First-principles data

Q: What does GGA-PBEsol give for Co2PdAl4 (Imm2, No. 44)?
A: The average volume per atom is 13.1 A^3/atom.

Q: What does HSE give for Ca10SeSTe8 (C222, No. 21)?
A: The calculated direct gap Eg,dir is 3.234 eV.

Q: What does GGA-PBEsol give for Fe7Ni (Fm-3m, No. 225) (remark: not the ground state; doubtful)?
A: The average volume per atom is 10.3 A^3/atom.

Task: estimate the DFT-LDA result for NbMoCu2Al4 (C222, No. 21).
Answer: density of states within about 0.4 eV of the Fermi energy 0.618 states/eV per atom

Task: estimate the HSE result for Sc8Te3Se9 (C2, No. 5) (+3% (010) biaxial strain).
Answer: calculated band gap Eg 1.26 eV

Q: What does r²SCAN give for Y2AgCd (P4/mmm, No. 123) (+3.6% (001) biaxial strain)?
A: The lattice parameter a is 3.794 Å, the c-axis length is 7.170 Å, the theoretical density is 6.404 g/cc, the average nearest-neighbor distance ⟨dNN⟩ is 3.210 Å, the shortest Cd–neighbor distance in the first coordination shell is 3.260 Å and the maximum first-shell bond length around cadmium is 3.794 Å.

Q: What does SevenNet-0 (machine-learned potential) give for Na3SeO4F (I4/mcm, No. 140)?
A: The ΔHf is -1.61 eV atom⁻¹.

Task: estimate the HSE result for hafnon (HfSiO4) (+1% (001) biaxial strain).
Answer: lattice parameter a 6.625 Å, c-axis length 5.912 Å, theoretical density 6.926 g/cc, average nearest-neighbor distance ⟨dNN⟩ 1.709 Å, shortest Hf–neighbor distance in the first coordination shell 2.133 Å and maximum first-shell bond length around hafnium 2.240 Å
As measured, unstrained HfSiO4 (I41/amd) has a = 6.572, c = 5.963 Å (diffraction). As measured, unstrained HfSiO4 (hafnon, zircon type, I41/amd) has a density of 7 g/cm³.

Q: What does GGA-PBEsol give for K4Li2AlGaP4 (I222) (-1.5% biaxial strain in the (001) plane)?
A: The me* is 0.73 m_e.

Task: estimate the r2SCAN+D3(BJ) result for In2Si4O11 (P-1, No. 2).
Answer: me* 0.60 m_e

Q: What does LAK give for YNi4Cd (F-43m, No. 216)?
A: The calculated band gap Eg is 0.00 eV.

Q: What does PET-OMat-S (machine-learned potential) give for Mn2Co5Pt (P4mm)?
A: The average volume per atom is 12.2 A^3/atom.

Q: What does DFT-LDA give for alpha-PbO (P4/nmm)?
A: The average volume per atom is 19.0 A^3/atom.
Experimentally, it has a volume of 19.68 Å³/atom (77 K, diffraction).

Task: estimate the r²SCAN result for TiGaCl6 (R-3, No. 148).
Answer: single-crystal elastic constant C33 84.50 GPa, single-crystal elastic constant C44 34.34 GPa, ν_VRH 0.175, speed of sound (longitudinal, polycrystalline) 4.750 km/s, speed of sound (shear waves, polycrystal) 2.980 km/s and Debye characteristic temperature from elastic data 348.6 K

Task: estimate the GGA-PBEsol result for W2Mo2NbCrC6 (Cm, No. 8) (-3.6% (001) biaxial strain).
Answer: average volume per atom 9.6 A^3/atom

Task: estimate the vdW-DF2 result for HfAg (P4/nmm, No. 129).
Answer: average volume per atom 21.1 A^3/atom